Task: estimate the r2SCAN meta-GGA result for InS (Pnnm, no. 58).
Answer: lattice constant a 4.694 Å, lattice constant b 10.67 Å and lattice constant c 3.964 Å
As measured, it has a = 4.451, b = 10.65, c = 3.946 Å (orthorhombic, single crystal, 275 K, single-crystal X-ray diffraction, on the paper's own axes).

Q: What does HSE06 hybrid DFT give for Rb2AgTaS4 (P-1)?
A: The lattice constant a is 6.004 Å, the lattice constant b is 7.569 Å and the lattice constant c is 12.34 Å.

Task: estimate the r2SCAN meta-GGA result for Sc4AgCu2Ga (R-3m, no. 166).
Answer: lattice constant a 4.681 Å, lattice constant c 23.01 Å, density 5.527 g/cm³, mean distance to the nearest neighbour 2.849 Å and shortest distance between two atoms 2.842 Å

Q: What does r2SCAN meta-GGA give for CsAgBr2Cl (I4/mmm, no. 139)?
A: The lattice constant a is 7.627 Å and the lattice constant c is 10.68 Å.

Task: estimate the r2SCAN meta-GGA result for Pb_Ge (site 2 of 3) in Ca2Pt3NiGe4 (C222, no. 21) (substituted fraction x = 1/12).
Answer: lattice constant a 6.021 Å, lattice constant b 6.017 Å, lattice constant c 10.30 Å, mean distance from the doped site to its 4 nearest neighbours 2.735 Å and change in volume per atom 2.280 %

Task: estimate the r²SCAN+D3(BJ) result for Sn2Ge2SSe7 (Pm, no. 6).
Answer: lattice constant a 6.402 Å, lattice constant b 3.694 Å and lattice constant c 12.27 Å

Q: What does r2SCAN meta-GGA give for Hf_Ti in TiPtNiZn (I-4m2, no. 119) (substituted fraction x = 1/8)?
A: The lattice constant a is 3.871 Å, the lattice constant c is 7.307 Å, the mean distance from the doped site to its 12 nearest neighbours is 2.729 Å and the change in volume per atom is 1.253 %.

Task: estimate the r2SCAN meta-GGA result for a vanadium-on-Ta substitution (13-fold site) in Ta3Mn (P4/mmm, no. 123) (substituted fraction x = 1/24).
Answer: lattice constant a 3.117 Å, lattice constant c 6.598 Å, mean distance from the doped site to its 13 nearest neighbours 2.858 Å and change in volume per atom -0.843 %

Task: estimate the r2SCAN meta-GGA result for NbTi2SiC4 (P3m1, no. 156).
Answer: lattice constant a 3.273 Å, lattice constant c 10.90 Å, density 4.346 g/cm³, mean distance to the nearest neighbour 1.990 Å and shortest distance between two atoms 1.953 Å

Q: What does r2SCAN meta-GGA give for NiAuSn4 (P4/mmm, no. 123)?
A: The lattice constant a is 4.532 Å, the lattice constant c is 6.635 Å, the density is 8.899 g/cm³, the mean distance to the nearest neighbour is 2.763 Å and the shortest distance between two atoms is 2.740 Å.

Q: What does r2SCAN meta-GGA give for Cd_Al in Cs2LiAlCl6 (Fm-3m, no. 225) (substituted fraction x = 1/4)?
A: The lattice constant a is 10.17 Å, the mean distance from the doped site to its 6 nearest neighbours is 2.652 Å and the change in volume per atom is 2.670 %.

Task: estimate the r2SCAN meta-GGA result for NbNi2Al (P4/mmm, no. 123).
Answer: lattice constant a 2.771 Å and lattice constant c 6.695 Å

Q: What does r2SCAN meta-GGA give for Bi_Si in Mg2GeSiN4 (Pmn2_1, no. 31) (substituted fraction x = 1/4)?
A: The lattice constant a is 6.317 Å, the lattice constant b is 5.759 Å, the lattice constant c is 5.151 Å, the mean distance from the doped site to its 4 nearest neighbours is 2.208 Å and the change in volume per atom is 5.380 %.

Q: What does HSE06 hybrid DFT give for YMnGeO5 (P-1, no. 2)?
A: The lattice constant a is 5.501 Å, the lattice constant b is 5.685 Å and the lattice constant c is 6.861 Å.

Q: What does r2SCAN meta-GGA give for Pb_Ga (site 1 of 5) in In3Ga5Sb8 (P3m1, no. 156) (substituted fraction x = 1/15)?
A: The lattice constant a is 4.467 Å, the lattice constant c is 29.37 Å, the mean distance from the doped site to its 4 nearest neighbours is 2.952 Å and the change in volume per atom is 1.537 %.

Q: What does r2SCAN meta-GGA give for HfPtGa (P-62c, no. 190)?
A: The lattice constant a is 7.128 Å and the lattice constant c is 7.036 Å.

Task: estimate the r2SCAN meta-GGA result for WGeSi (Fmm2, no. 42).
Answer: lattice constant a 4.619 Å, lattice constant b 4.621 Å and lattice constant c 24.01 Å

Task: estimate the DFT (PBEsol) result for Cs2PtP2 (C2/c, no. 15).
Answer: lattice constant a 6.701 Å, lattice constant b 14.81 Å and lattice constant c 6.203 Å

Task: estimate the r2SCAN meta-GGA result for Y3Rh9Sn3Si2 (P-62m, no. 189).
Answer: lattice constant a 9.751 Å and lattice constant c 3.488 Å

Task: estimate the DFT (PBEsol) result for C_O (site 1 of 3) in T′-La4Ni3O8 (substituted fraction x = 1/16).
Answer: lattice constant a 3.911 Å, lattice constant c 26.15 Å, mean distance from the doped site to its 2 nearest neighbours 1.787 Å and change in volume per atom 1.059 %

Q: What does r2SCAN meta-GGA give for La3NiSi3 (Imm2)?
A: The lattice constant a is 4.091 Å, the lattice constant b is 4.410 Å, the lattice constant c is 18.27 Å, the density is 5.638 g/cm³, the mean distance to the nearest neighbour is 2.675 Å and the shortest distance between two atoms is 2.268 Å.

Q: What does HSE06 hybrid DFT give for N_O in RaBiO2I (C2/c, no. 15) (substituted fraction x = 1/12)?
A: The lattice constant a is 6.235 Å, the lattice constant b is 14.80 Å, the lattice constant c is 5.889 Å, the mean distance from the doped site to its 2 nearest neighbours is 2.249 Å and the change in volume per atom is 0.456 %.

Task: estimate the r2SCAN meta-GGA result for Rb2Cu2HfTe4 (C2/m, no. 12).
Answer: lattice constant a 15.70 Å, lattice constant b 4.217 Å, lattice constant c 8.585 Å, density 6.099 g/cm³, mean distance to the nearest neighbour 2.890 Å and β of the conventional cell 109.1 °

Q: What does HSE06 hybrid DFT give for K2Mg2Si2O7 (P-31m)?
A: The lattice constant a is 5.091 Å, the lattice constant c is 6.588 Å, the density is 3.312 g/cm³, the mean distance to the nearest neighbour is 1.881 Å and the shortest distance between two atoms is 1.627 Å.